formula & space group & system & lab value & functional & remark & V/N [A^3/atom] \\
\hline
TaTi$_3$Si$_2$Ge$_2$ & Pmmm & -4.5% biaxial strain in the (100) plane & - & GGA-PBE & - & 15.1 \\
calcium zinc oxide Ca$_2$Zn$_3$O$_5$ & Immm & - & - & CHGNet 0.3.0 (machine-learned potential) & - & 12.2 \\
La2YAl3O9 & Cmmm & +0.8% biaxial strain in the (001) plane & - & SevenNet-0 (machine-learned potential) & - & 10.9 \\
HfSi$_5$N$_8$ & Pm & +2.4% biaxial strain in the (001) plane & - & GFN1-xTB (tight binding) & - & 12.3 \\
cesium thallium bromide CsTlBr$_2$ & P$\bar{3}$m1 & - & - & GGA-PBE & - & 44.3 \\
Li-Ni-Al compound LiNiAl$_2$ & Fm$\bar{3}$m & - & - & WC & - & 12.5 \\
LuScSi$_2$Se$_7$ & C2 & at 8 GPa & - & PET-OMAD-S (machine-learned potential) & - & 22.0 \\
WSiC$_2$ & P6$_3$mc & -3% uniaxial strain along [0001] & - & MACE-MPA-0 (machine-learned potential) & - & 11.6 \\
InGa3N3As & P3m1 & -1.2% uniaxial strain along [0001] & - & GGA-PBEsol & - & 14.8 \\
spinel zinc chromite & - & +1.2% biaxial strain in the (001) plane & unstrained ZnCr2O4 (Fd-3m): volume 10.32 Å³/atom (298 K, diffraction) & r²SCAN & not the ground state & 10.4 \\
HfGe$_2$WO$_8$ & Cmm2 & - & - & MACE-MPA-0 (machine-learned potential) & - & 11.1 \\
titanium platinum nickel silicide TiPt$_2$NiSi$_4$ & Pm & -1% uniaxial strain along [010] & - & PET-OMat-S (machine-learned potential) & - & 14.7 \\